Calculated properties

ilmenite-type MnNiO3, +4.5% [1-100] uniaxial strain, lateral dimensions fixed
functional: PBE
remark: not the ground state
mean distance to the nearest neighbour: 1.960 Å
shortest distance from Mn to its first shell of neighbours: 1.934 Å
longest distance from Mn to its first shell of neighbours: 1.975 Å

B2S2Te (space group I41md), at 3 GPa
functional: PBE
volume: 16.4 Å³ per atom

orthorhombic dicalcium silicide, uniaxially strained by -3% along [010]
functional: WC
remark: without LO-TO splitting
highest zone-center phonon: 269 cm⁻¹

tetragonal Mg1 O4 Sn1 Zn2 (space group P-42m), P = 12 GPa
functional: WC
remark: doubtful
hole mass (harmonic mean over directions): 1.543 m_e

wurtzite-derived magnesium germanium nitride, biaxially strained by -2.25% in the (001) plane, cell otherwise fixed
functional: PBE
computed band gap: 2.97 eV
experimental value: MgGeN2 (Pna21): band gap 4.28 eV (film, optical transmittance)

tetragonal Mo1 Ru1 Si4 (space group P4/mmm)
functional: SevenNet-0 (machine-learned potential)
volume: 15.0 Å³ per atom

trigonal Ca3P2 (calcium phosphide) (space group P-3m1), uniaxially strained by -1% along [11-20]
functional: LDA
electron effective mass: 0.66 electron masses

monoclinic As2 B3 Ga3 Sb4 (space group Cm)
functional: PET-OMAD-S (machine-learned potential)
volume: 20.9 Å³ per atom